rutile-type iridium oxide, under 1.5 GPa pressure / DFT-PBEsol / density of states N(E) averaged over approximately E_F ± 0.2 eV: 0.464 states/eV per atom / intraband plasma frequency ω_p (isotropic average): 3.979 eV / Drude plasma frequency for light polarized in the basal plane: 4.295 eV / ω_p ∥ c: 3.256 eV / (ρλ)_avg over directions: 11.77 10⁻¹⁶ Ω m² / ρλ perpendicular to the c-axis: 10.52 10⁻¹⁶ Ω m²
Cu [Fm-3m], at 8 GPa / DFT-PBEsol / density of states N(E) averaged over approximately E_F ± 0.2 eV: 0.291 states/eV per atom / Fermi velocity averaged over the Fermi surface: 11.00 10⁵ m/s / intraband plasma frequency ω_p (isotropic average): 9.264 eV / (ρλ)_avg over directions: 6.337 10⁻¹⁶ Ω m²; vs measured: Cu (Fm-3m) at ambient pressure: plasma energy = 9.3 eV (bulk)
C15 LaIr2, lattice fixed to that of LaPt2 / DFT-PBE (remark: doubtful) / density of states N(E) averaged over approximately E_F ± 0.2 eV: 0.599 states/eV per atom
Ba (barium) [Im-3m], uniaxially strained by +2.4% along [111], zero transverse strain / DFT (LDA) / density of states N(E) averaged over approximately E_F ± 0.2 eV: 1.236 states/eV per atom / Fermi velocity averaged over the Fermi surface: 3.823 10⁵ m/s / intraband plasma frequency ω_p (isotropic average): 3.414 eV / Drude plasma frequency for light polarized in the basal plane: 3.401 eV / ω_p ∥ c: 3.439 eV / (ρλ)_avg over directions: 21.83 10⁻¹⁶ Ω m²
fcc lithium / optB86b-vdW / density of states N(E) averaged over approximately E_F ± 0.2 eV: 0.498 states/eV per atom / Fermi velocity averaged over the Fermi surface: 7.980 10⁵ m/s / intraband plasma frequency ω_p (isotropic average): 6.618 eV / (ρλ)_avg over directions: 9.481 10⁻¹⁶ Ω m²; vs measured: Li (Im-3m): plasma energy = 6.4 eV (by fitting optical data)
Li3In2 [R-3m] / DFT-PBEsol / density of states N(E) averaged over approximately E_F ± 0.2 eV: 0.210 states/eV per atom / intraband plasma frequency ω_p (isotropic average): 5.436 eV / Drude plasma frequency for light polarized in the basal plane: 5.748 eV / ω_p ∥ c: 4.751 eV / (ρλ)_avg over directions: 16.78 10⁻¹⁶ Ω m² / ρλ perpendicular to the c-axis: 15.20 10⁻¹⁶ Ω m²
AlB2-type niobium diboride, uniaxially strained by +0.5% along [0001] / DFT (LDA) / density of states N(E) averaged over approximately E_F ± 0.2 eV: 0.336 states/eV per atom / Fermi velocity averaged over the Fermi surface: 8.280 10⁵ m/s
D022 niobium trialuminide / PBE+SOC / density of states N(E) averaged over approximately E_F ± 0.2 eV: 0.131 states/eV per atom
Mo3ZrN4 [P-6m2] / DFT (LDA) / density of states N(E) averaged over approximately E_F ± 0.2 eV: 0.443 states/eV per atom
fluorite-type niobium dihydride [Fm-3m], uniaxially strained by -2.4% along [001] / DFT-PBE / density of states N(E) averaged over approximately E_F ± 0.2 eV: 0.326 states/eV per atom / Fermi velocity averaged over the Fermi surface: 5.474 10⁵ m/s
HfZrCO [P4/mmm], lattice fixed to that of HfZrCN / PBE+SOC / density of states N(E) averaged over approximately E_F ± 0.2 eV: 0.349 states/eV per atom / Fermi velocity averaged over the Fermi surface: 7.598 10⁵ m/s
V [Im-3m], +1.5% uniaxial strain along [001] / DFT (r2SCAN) / density of states N(E) averaged over approximately E_F ± 0.2 eV: 1.669 states/eV per atom / Fermi velocity averaged over the Fermi surface: 4.104 10⁵ m/s / intraband plasma frequency ω_p (isotropic average): 8.164 eV / Drude plasma frequency for light polarized in the basal plane: 8.199 eV / ω_p ∥ c: 8.095 eV / (ρλ)_avg over directions: 3.534 10⁻¹⁶ Ω m²; vs measured: unstrained V (Im-3m): plasma energy = 4.9 eV (295 K, Drude fit)
ordered Ge0.75Sn0.25 [P-4m2] / AM05 / density of states N(E) averaged over approximately E_F ± 0.2 eV: 0.054 states/eV per atom
BeSTe4 [I-4] / DFT (r2SCAN) / density of states N(E) averaged over approximately E_F ± 0.2 eV: 0.146 states/eV per atom
ZrTiC [R3m] / DFT-PBEsol / density of states N(E) averaged over approximately E_F ± 0.2 eV: 0.528 states/eV per atom / Fermi velocity averaged over the Fermi surface: 3.305 10⁵ m/s / intraband plasma frequency ω_p (isotropic average): 3.557 eV / Drude plasma frequency for light polarized in the basal plane: 3.854 eV / ω_p ∥ c: 2.872 eV / (ρλ)_avg over directions: 14.93 10⁻¹⁶ Ω m²
CrB-type vanadium monoboride [Cmcm] / DFT-PBE / density of states N(E) averaged over approximately E_F ± 0.2 eV: 0.294 states/eV per atom / Fermi velocity averaged over the Fermi surface: 3.986 10⁵ m/s